Calculated properties

At the PBEsol level, tetragonal Nb₈Ni₂SnSi (P422) (+1.5% equibiaxial strain in (110)) shows a density of states within about 0.4 eV of the Fermi level of 0.914 states/eV per atom, an energy relative to the unstrained cell of 7.174 meV/atom and a mean in-plane stress, positive in tension of 4.819 GPa.
At the LDA level, tetragonal ordered FeSe₀.₂₅Te₀.₇₅ (P4mm) (uniaxial strain ∥ [100]: -4.5%) shows a density of states within about 0.2 eV of the Fermi level of 0.642 states/eV per atom, a spin polarisation near the Fermi level of 23.09 % and a largest spin moment on one atom of 2.317 μB.
At the PW91 level, monoclinic ordered Ga₀.₇₅Al₀.₂₅N (Cm) (remark: doubtful: it includes the strain energy of another functional's geometry) shows an energy relative to the Pm order with 38% unlike pairs of 0.652 meV/atom.
According to PBE+D3(BJ), cubic gallium selenide (F4̄3m) has a formation energy of -0.18 eV/atom. Experiment gives GaSe (P-6m2) a formation enthalpy of -159 kJ/mol, or -0.824 eV/atom (298 K).
At the SevenNet-l3i5 (machine-learned potential) level, rhombohedral CdZnSn₂O₆ (R3) (remark: without LO-TO splitting) shows a highest zone-center phonon of 580 cm-1.
According to HSE06@PBE, rhombohedral Li₂TaNbO₆ (R3) (uniaxial strain ∥ [0001]: +1.2%) has a computed smallest direct gap of 5.483 eV.
According to rigid-ion Morse (force field), tetragonal ordered Ge₀.₅Si₀.₅O₂ (I4̄) (+1.2% equibiaxial strain in (110)) (remark: doubtful) has a volume of 19.0 Å³/atom.
According to WC, cubic cadmium thiogallate (Fd3̄m) (uniaxial strain ∥ [001]: +2.4%) has a computed smallest direct gap of 1.404 eV. In the lab, unstrained CdGa2S4 (thiogallate, I-4) shows a smallest direct gap of 3.25 eV (300 K, forbidden transition, optical).
At the MACE-MPA-0 (machine-learned potential) level, rhombohedral cesium hexafluoroniobate (R3̄) (uniaxial strain ∥ [0001]: -0.5%) (remark: doubtful) shows an energy relative to the unstrained cell of 0.048 meV/atom and a uniaxial stress, positive in tension of -0.142 GPa.
At the PBEsol level, monoclinic Pt₄Pd (C2/m) shows a lattice constant a of 9.170 Å, a lattice constant b of 2.763 Å, a lattice constant c of 6.766 Å, a density of 19.74 g/cm³, a mean distance to the nearest neighbour of 2.744 Å and a β of the conventional cell of 119.5 °.
According to PBE+D3(BJ), orthorhombic tridymite (silica) (C222₁) has a computed band gap of 5.97 eV. When SiO2 (amorphous, fused silica) is measured, the band gap is 9.0 eV (298 K).
At the revPBE level, cubic lithium zinc phosphide (F4̄3m) shows a computed smallest direct gap of 1.428 eV.
According to LAK, monoclinic Sn₂Ge₂SSe₃ (Pm) (+0.75% [001]/[100] shear strain) has a computed band gap of 1.25 eV.
At the PBEsol0 level, orthorhombic ordered W₀.₂₅Mo₀.₇₅Se₂ (Pmm2) (+3.6% [100]/[010] shear strain) shows a computed smallest direct gap of 2.218 eV.
According to PW91, tetragonal W₂PtSi₅ (P4/mmm) (remark: doubtful: it includes the strain energy of another functional's geometry) has a formation energy of 0.30 eV/atom.
At the PBE level, alpha-alane (AlH₃) (uniaxial strain ∥ [0001]: -2%) shows an energy relative to the unstrained cell of 1.174 meV/atom and a uniaxial stress, positive in tension of -2.043 GPa.
At the PBE+D3 level, ilmenite sodium bismuthate (+3.6% [112̄0]/[11̄00] shear strain) (remark: doubtful) shows a hole mass (harmonic mean over directions) of 7.142 m_e.
At the PBEsol level, rhombohedral scandia (R3̄) shows a computed band gap of 4.14 eV. Measurements on Sc2O3 (cubic, Ia-3) find a band gap of 6.0 eV.
At the PBE level, monoclinic Y₂TaNbO₈ (C2) shows a formation energy of -3.25 eV/atom.
At the HSE06@PBE level, rhombohedral magnesium gallate (R3m) shows a computed band gap of 3.97 eV.
According to HSEsol, rhombohedral K₂O₆BrCl (R3m) has a computed band gap of 5.83 eV.
At the vdW-DF-cx level, orthorhombic ordered Hf₀.₂₅Zr₀.₇₅O₂ (Amm2) (-3% equibiaxial strain in (001)) (remark: doubtful) shows a hole mass (harmonic mean over directions) of 1.206 m_e.
At the PBEsol level, BaFe2HfO6 (P4/mmm) (on the lattice of BaAl2HfO6) shows a density of states within about 0.2 eV of the Fermi level of 0.515 states/eV per atom, a spin polarisation near the Fermi level of -50.41 % and a largest spin moment on one atom of 1.816 μB.
At the PBEsol level, tetragonal NaMnAs (P4/nmm) (+2.4% equibiaxial strain in (110), other strain components zero) shows a mean distance to the nearest neighbour of 2.681 Å, a shortest distance from Na to its first shell of neighbours of 3.045 Å and a longest distance from Na to its first shell of neighbours of 3.627 Å.
According to PBE, GaAlAsSb (P3m1) has a volume of 26.7 Å³/atom.
At the PBE level, trigonal Cd₃S₂Se (P3m1) shows a computed band gap of 0.60 eV.
At the PET-OMat-S (machine-learned potential) level, hexagonal KZnCO₃F (P6̄m2) shows a volume of 13.1 Å³/atom. As measured, KZnCO3F (P-6c2) has a volume of 13.02 Å³/atom (293 K, diffraction).
According to PET-OMat-S+D3(BJ) (machine-learned potential), monoclinic SbSe₂ (C2/c) has a volume of 27.2 Å³/atom.
According to SevenNet-0 (machine-learned potential), trigonal Zn₃S₂Se (P3m1) (at a pressure of 3 GPa) has a volume of 20.5 Å³/atom.
According to PBE+U, ZnTiFeO4 (P4122) has a magnetic moment of 0.00 μB/atom.
At the PBE level, trigonal In₂Al₂PSb₃ (P3m1) shows a computed band gap of 0.00 eV.
At the PBEsol level, NbWSi (P-62m) (on the lattice of NbMnSi) shows a density of states within about 0.2 eV of the Fermi level of 0.368 states/eV per atom.